Computed values

* thorium chromium germanide (ThCr2Ge2) in I4/mmm: PBEsol total magnetic moment per atom 0.00 μB per atom
* CaIrRhO6 in P-31m: PBEsol total magnetic moment per atom 0.22 μB per atom
* strontium ruthenium iron sulfide (Sr3RuFe2S9) in P-3m1: PBEsol total magnetic moment per atom 0.34 μB per atom
* Pt2VSe3Te3 in Cm: MS1 total magnetic moment per atom 0.20 μB per atom
* Ti3Co8Al intermetallic in P3m1: PBEsol total magnetic moment per atom 0.28 μB per atom
* gadolinium fluoride (GdF3) in P63/m: PBEsol+SOC total magnetic moment per atom 1.74 μB per atom; vs lab value: GdF3 (Pnma): saturation moment per atom 1.75 μB (powder, 2 K, VSM magnetometry)
* LuMoO4 in C2/c: r2SCAN total magnetic moment per atom 0.17 μB per atom
* RuCo7 intermetallic in P-6m2: PBEsol total magnetic moment per atom 1.20 μB per atom
* FeLuNO in P4/mmm, spins up-up-down-down: rev-vdW-DF2 total magnetic moment per atom 0.00 μB per atom
* Heusler GaCo2Fe, -1.6% biaxial strain in the (001) plane: mBEEF total magnetic moment per atom 1.26 μB per atom; vs lab value: unstrained GaCo2Fe (Fm-3m): saturation moment per atom 1.3 μB (low temperature compared to Tc, SQUID magnetometry)
* niobium chromium carbide (NbCr3C4) in Pm-3m, -3% biaxial strain in the (001) plane, other dimensions held: r2SCAN total magnetic moment per atom 0.78 μB per atom
* barium manganese tungsten oxide (Ba2MnWO6) in I4/mmm: r2SCAN (remark: not the ground state) total magnetic moment per atom 0.50 μB per atom
* chromium niobium hafnium nitride (Cr3NbHf2N6) in P3m1, at 7.5 GPa: rMGGAC total magnetic moment per atom 0.61 μB per atom
* SrFeCr2O8 in P-3m1, +2% uniaxial strain along [11-20]: HSE06 total magnetic moment per atom 0.33 μB per atom
* CrB-type MnB: PBEsol total magnetic moment per atom 0.81 μB per atom; vs lab value: saturation moment per atom 0.77 μB (10 K, vibrating-sample magnetometry)
* MnZnGa4O8 in F-43m, +1% biaxial strain in the (111) plane: PBEsol total magnetic moment per atom 0.36 μB per atom